ordered Zr0.5Ti0.5O2 [Cm], uniaxial [010] strain of +0.8% by DFT (PBEsol) (remark: doubtful) → direction-averaged hole mass m_h (harmonic mean) 6.020 m₀
Ga2O6ScY [P-3m1] by SevenNet-0 (machine-learned potential) → bulk modulus B 167 GPa
PdNiSi2 [Pmc21] by DFT (PBE) → atomic volume 13.6 Å3/atom
HfTiVN3 [I4mm], +1.2% biaxial strain in the (001) plane by PET-OMat-S (machine-learned potential) → energy relative to the unstrained structure 5.509 meV atom⁻¹, mean biaxial stress (tension positive) 6.928 GPa
ordered Mg0.5Zn0.5F2 [Cmmm] by DFT (PBE) (remark: doubtful) → direction-averaged hole mass m_h (harmonic mean) 2.886 m₀
CdNi3O4 [Pm-3m] by revPBE → magnetization M 0.75 μB/atom
LaSi2 [P6/mmm] by DFT (PBEsol) → density of states N(E) averaged over approximately E_F ± 0.2 eV 0.697 states/eV per atom, ⟨v_F⟩ 5.872 10⁵ m/s
Hg3Pb3Se8Zn2 [Cmm2] by r2SCAN meta-GGA → atomic volume 31.1 Å3/atom
B1 HfN by BLYP → density of states N(E) averaged over approximately E_F ± 0.2 eV 0.328 states/eV per atom, ⟨v_F⟩ 10.28 10⁵ m/s
AlGaN6Sc4 [C2] by DFT (PBE) → volumetric mass density 4.646 g cm⁻³, average nearest-neighbor distance 2.164 Å, cell parameter a 5.420 Å, length of lattice vector b 9.379 Å, unit-cell parameter c 5.385 Å, lattice angle β of the conventional cell 109.7 °
GaInSSe [P-6m2] by r²SCAN0 → calculated E_gap 2.43 eV
CrNaP2S7 [C2], biaxially strained by +1.2% in the (001) plane by PBE0 → magnetization M 0.27 μB/atom
ZrGeO4 [Cmmm] by DFT-LDA → average electron effective mass 0.37 m₀
rutile GeO2, uniaxial strain ∥ [001]: -3.6%, transverse dimensions constant by PBE0@PBE → calculated E_g (direct) 4.898 eV; vs measured: unstrained GeO2 (rutile, P42/mnm): band gap = 4.68 eV (10 K, optical absorption)
CaF4Ge [P4/nmm] by HSE06@PBE → calculated E_gap 5.32 eV
Al2Co3Rh3 [P-6m2] by DFT-LDA (remark: doubtful) → heat of formation -0.31 eV atom⁻¹
O5VW [I4mm], same cell size and shape as HfWO5 by WC → calculated E_gap 0.00 eV
Mo2S6W [P3m1], uniaxial [11-20] strain of -1% by GFN1-xTB (tight binding) (remark: doubtful: it relaxed to a cell whose proportions differ from the given one's by over 8%) → average electron effective mass 0.86 m₀
Ba2O6SnTi [P4/mmm], uniaxial [110] strain of +1.5% by LAK (remark: doubtful) → direction-averaged hole mass m_h (harmonic mean) 1.327 m₀
Pt2Si3 [P63/mmc], (0001) plane strained biaxially by -2.25%, remaining dimensions unchanged by revPBE → density of states N(E) averaged over approximately E_F ± 0.2 eV 0.289 states/eV per atom, energy relative to the unstrained structure 19.98 meV atom⁻¹, mean biaxial stress (tension positive) -9.088 GPa
monoclinic AgO, biaxially strained by -0.8% in the (001) plane by WC (remark: doubtful) → atomic volume 12.9 Å3/atom; vs measured: unstrained AgO (P21/c): volume = 13.33 Å³/atom (diffraction)
BN [P-6m2] by GFN1-xTB (tight binding) → calculated E_g (direct) 3.971 eV; vs measured: BN (hexagonal (h-BN), P63/mmc): smallest direct gap = 6.4 eV (film, 300 K, photocurrent spectroscopy)
CdISbSn [Pmmn], under an applied pressure of 0.5 GPa by PBE+D3(BJ) → density of states N(E) averaged over approximately E_F ± 0.2 eV 0.366 states/eV per atom
Zr10Al3Sb3 [P-62m], +2.4% biaxial strain in the (0001) plane, other dimensions held by SevenNet-l3i5 (machine-learned potential) → energy relative to the unstrained structure 17.62 meV atom⁻¹, mean biaxial stress (tension positive) 5.047 GPa